Li3Pd (Fm-3m): theory against experiment

Volume: expt.: 14.80 Å³/atom (diffraction) | calculated: r2SCAN 14.47 Å³/atom; PBE 14.72 Å³/atom